Simulation summary

GGA-PBEsol gives the (001) face of FeCoP (Pnma) (9.7 Å thick film) a magnetic moment per atom of 0.7 μB/atom.

r2SCAN+rVV10 gives the (10-10) surface of D019 MoCo3 (P63/mmc) (13.3 Å film) (remark: doubtful) a magnetic moment per atom of 0.6 μB/atom.

GGA-PBEsol gives the (110) face of TiVMnCo (P4mm) (8.2 Å thick film) a magnetic moment per atom of 0.0 μB/atom.

GGA-PBE predicts that the (001) face of NaGdO2 (I4_1/amd) (10.6 Å thick film) has a magnetic moment per atom of 1.8 μB/atom.

DFT-LDA gives the (100) face of YMnAl (P4/nmm) (6.3 Å thick film) a magnetic moment per atom of 0.7 μB/atom.

GGA-PBE gives the (101) surface of SrCo2As2 (I4/mmm) (3.8 Å film) a magnetic moment per atom of 0.4 μB/atom.

GGA-PBE gives the (110) face of Ru2FeSn (Fm-3m) (4.3 Å thick film) a magnetic moment per atom of 0.8 μB/atom.

r²SCAN gives an atomically thin sheet of PbMnCl2I2 (P2/m) (number of layers: 2) a magnetic moment per atom of 0.8 μB/atom.

GGA-PBE gives the (001) surface of Mn2SiGe (P21) (13.8 Å film) a magnetic moment per atom of 0.7 μB/atom.

GGA-PBEsol gives a slab model of the (311) surface of Pd (about 10 Å thick, with cobalt in place of the outermost palladium) a magnetic moment per atom of 0.7 μB/atom.

r²SCAN gives the (110) face of inverse Heusler Mn2CoSi (6.0 Å thick film) a magnetic moment per atom of 2.0 μB/atom.

GGA-PBEsol predicts that FeNiTlS2 (I-4m2) (remark: not the ground state) has a magnetic moment per atom of 0.4 μB/atom.

r²SCAN predicts that shandite-type Co3Sn2S2 has a magnetic moment per atom of 0.1 μB/atom. Measurements on it find a net moment of 0.129 μB/atom (roughly, at 2 K, by SQUID magnetometry, on a single crystal).

HSEsol gives an atomically thin sheet of CdI2-type MnI2 (1L nanosheet) (remark: not the ground state) a magnetic moment per atom of 1.7 μB/atom.

GGA-PBE gives FeNiB2 (Amm2) a magnetic moment per atom of 0.2 μB/atom.

vdW-DF-C09 gives LiFeAs (P4/nmm) a magnetic moment per atom of 0.1 μB/atom.

GGA-PBEsol gives a slab model of the (001) surface of FeCo3 (slab thickness ca. 8 Å, Miller indices {111} in the underlying cubic lattice, Cu substitution at the outermost Fe positions) a magnetic moment per atom of 1.2 μB/atom.

GGA-PBE predicts that the (010) face of CoNi2Al3 (Cmmm) (6.1 Å thick film) has a magnetic moment per atom of 0.0 μB/atom.

GGA-PBEsol predicts that Fe3Co2Ni (P4/mmm) has a magnetic moment per atom of 2.1 μB/atom.

vdW-DF-cx gives hcp Ni (P6_3/mmc) a magnetic moment per atom of 0.6 μB/atom. In the lab, Ni (Fm-3m) shows a saturation moment per atom of 0.606 μB (at absolute zero).

WC gives CrSiTe3 (R-3) a magnetic moment per atom of 0.6 μB/atom. When it is measured, the saturation moment per atom is 0.572 μB (single crystal, 2 K, SQUID magnetometry).

GGA-PBE predicts that Fe3Ni2 (Immm) has a magnetic moment per atom of 1.8 μB/atom. In the lab, Fe0.6Ni0.4 (alloy, Fm-3m) shows a saturation moment per atom of 1.673 μB (5 K, SQUID magnetometry).

GGA-PBE gives ZrCoH3 (Cmcm) a magnetic moment per atom of 0.1 μB/atom.

DFT-LDA gives Nb2TiVO8 (Cm) a magnetic moment per atom of 0.2 μB/atom.

GGA-PBEsol gives the (110) surface of MnCoPdNi (Pmm2) (4.2 Å film) a magnetic moment per atom of 1.7 μB/atom.

DFT-LDA predicts that an atomically thin sheet of Ta3CrTe8 (remark: not the ground state) has a magnetic moment per atom of 0.2 μB/atom.

DFT-LDA predicts that L12 Pd3Fe has a magnetic moment per atom of 1.1 μB/atom. In experiments on Pd3Fe (Pm-3m), the saturation moment per atom is 1.09 μB (experimental moment per formula unit).

GGA-PBE gives the (0001) face of Mn3Ge (P6_3/mmc) (8.3 Å thick film) a magnetic moment per atom of 1.5 μB/atom.

GGA-PBEsol predicts that the (11-20) surface of CoNi (P-6m2) (6.1 Å film) has a magnetic moment per atom of 1.3 μB/atom.

GGA-PBEsol gives a (11-20) film of NiCu (about 7 Å thick ({110} on the underlying cubic axes), with Pt for the outermost Cu) a magnetic moment per atom of 0.3 μB/atom.

GGA-PBEsol predicts that the (010) face of Na2MnCl4 (Pbam) (11.8 Å thick film) has a magnetic moment per atom of 0.7 μB/atom.

GGA-PBE predicts that the (11-20) face of Ni2Cu5 (R-3m) (3.8 Å thick film) has a magnetic moment per atom of 0.1 μB/atom.